## hexagonal Nb3Co3Ge2Si in P-62m
mBEEF results
D(E) averaged from about 0.2 eV below to about 0.2 eV above E_F: 0.587 states/eV per atom
spin polarization near the Fermi level: 18.44 %
max. atomic spin moment m_s: 0.579 Bohr magnetons

## CaZnCdSeO6 in R3, on the lattice of CaZnCdTeO6
r2SCAN results
median optical transition energy: 8.697 eV

## Sn3S2Se2Te2 in P3m1, on the lattice of Pt3S2Se2Te2
rev-vdW-DF2 results
D(E) averaged from about 0.2 eV below to about 0.2 eV above E_F: 0.351 states/eV per atom

## tetragonal RbNa2MnO4 in I-4
PBEsol results
max. atomic spin moment m_s: 1.592 Bohr magnetons

## tetragonal Zn2InSb2 in I4/mmm, -2.4% biaxial strain in the (110) plane
r2SCAN results
D(E) averaged from about 0.2 eV below to about 0.2 eV above E_F: 0.330 states/eV per atom
strain energy: 1.948 meV per atom
average in-plane stress (σ_xx + σ_yy)/2 (tensile > 0): -0.641 GPa

## rhombohedral Zr2Co3Ni in R-3m
HSE06 results
computed energy band gap: 0.00 eV

## orthorhombic Ga4B3P7 in Imm2
PBEsol results
CBM effective mass: 0.33 mₑ

## tetragonal NbCo2Al in P4/mmm
rSCAN results
computed energy band gap: 0.00 eV

## hexagonal NbS2 in P-6m2
rev-vdW-DF2 results
mean atomic volume: 19.0 Å^3/atom

## SnSi5CGe5 in P3m1
PET-OMAD-S (machine-learned potential) results
mean atomic volume: 20.3 Å^3/atom

## A15 Zr3Au, -1.5% biaxial strain in the (111) plane
r2SCAN results
unit-cell parameter a: 5.486 angstrom
crystallographic density D_x: 9.473 g cm⁻³
avg. NN distance r_NN: 2.816 angstrom
distance from gold to the closest atom in its first coordination shell: 3.033 angstrom
maximum first-shell bond length around gold: 3.100 angstrom
out-of-plane strain ε_⊥ for the (111) orientation: 1.648 %
experiment: unstrained Zr3Au (Pm-3n): a = 5.486 Å (diffraction)

## orthorhombic VS3 in Cmcm, at 1 GPa
MS-B86bl results
D(E) averaged from about 0.2 eV below to about 0.2 eV above E_F: 0.316 states/eV per atom

## tetragonal Cu4AgAl5 in P4/mmm
PBEsol results
formation enthalpy: -0.14 eV per atom

## tetragonal Zn2GeVP4 in I-4
r2SCAN results
formation enthalpy: -0.25 eV per atom

## trigonal AlCo5Ni4 in P3m1
SevenNet-0 (machine-learned potential) results
isotropic shear modulus μ (Hill approximation): 64.05 GPa
Hill Young's modulus E_H: 170.9 GPa
elastic tensor component C11: 253.3 GPa
elastic tensor component C12: 156.3 GPa
elastic tensor component C13: 107.5 GPa
elastic tensor component C33: 297.9 GPa

## tetragonal KAlSe2 in I4/mcm
r2SCAN results
remark: without LO-TO splitting
highest Γ-point phonon frequency: 409 cm-1

## rhombohedral Cu2Cr3SbS8 in R-3m
r2SCAN+rVV10 results
net spin moment: 0.62 μ_B/atom

## triclinic C6H14N4O4Se2 in P-1
r2SCAN+D3(BJ)-ATM results
remark: doubtful
CBM effective mass: 3.53 mₑ

## C28H16S2 in P21/c, at 3 GPa
HISS results
computed smallest valence-to-conduction band gap at the same k-point: 2.880 eV

## orthorhombic GeS
r2SCAN+rVV10 results
mean atomic volume: 21.1 Å^3/atom
experiment: volume 20.54 Å³/atom (diffraction)

## Mo2Al3 in I4/mmm
MACE-MPA-0 (machine-learned potential) results
elastic tensor component C44: 71.86 GPa
Poisson's ratio (Voigt–Reuss–Hill average): 0.359

## TaRu in P4/mmm, at 4 GPa
WC results
mean atomic volume: 15.4 Å^3/atom
experiment: TaRu (P4/mmm) at ambient pressure: volume 15.37 Å³/atom (diffraction)

## Ga4Al2AsSb5 in C2
HSE06 results
computed energy band gap: 1.14 eV

## cubic WGaCl6 in F-43m
r2SCAN results
D(E) averaged from about 0.2 eV below to about 0.2 eV above E_F: 1.003 states/eV per atom

## Ti3Co3NiPtAl2 in Cm, -2.4% uniaxial strain along [010]
PBEsol+DMFT results
largest paramagnetic-state d-shell local moment at long times: 0.606 Bohr magnetons
largest instantaneous d-shell moment m_inst: 1.603 Bohr magnetons
mass enhancement factor: 1.600

## triclinic C3H7PO2 in P-1, at 4 GPa
AK13 results
harmonic mean of the directional hole effective masses: 2.971 mₑ

## monoclinic MoTe2 in P21/m, +2.25% shear strain between [001] and [010]
r2SCAN+D3(BJ) results
avg. NN distance r_NN: 2.730 angstrom
distance from tellurium to the closest atom in its first coordination shell: 2.693 angstrom
maximum first-shell bond length around tellurium: 2.822 angstrom

## AgSc4AlSe8 in P-42m
r2SCAN results
B_0: 23 GPa

## orthorhombic NbZrW2C4 in Imma, Imma order with 46% unlike pairs
r2SCAN+rVV10+SOC results
remark: doubtful: it includes the strain energy of another functional's geometry
energy relative to the P2/m ordering: -0.466 meV per atom

## rhombohedral Na2PdBr6 in R-3
PET-OMat-S+D3(BJ) (machine-learned potential) results
B_0: 20 GPa

## Fe2Co4AlSi in P4/nmm, on the lattice of Fe2Co4AlGa
r2SCAN results
D(E) averaged from about 0.4 eV below to about 0.4 eV above E_F: 0.204 states/eV per atom
spin polarization near the Fermi level: 67.03 %
max. atomic spin moment m_s: 3.011 Bohr magnetons

## cubic Co8Fe4AlSi3 in Pm-3m, +3% biaxial strain in the (001) plane
TASK results
D(E) averaged from about 0.4 eV below to about 0.4 eV above E_F: 0.193 states/eV per atom
spin polarization near the Fermi level: 56.59 %
max. atomic spin moment m_s: 3.165 Bohr magnetons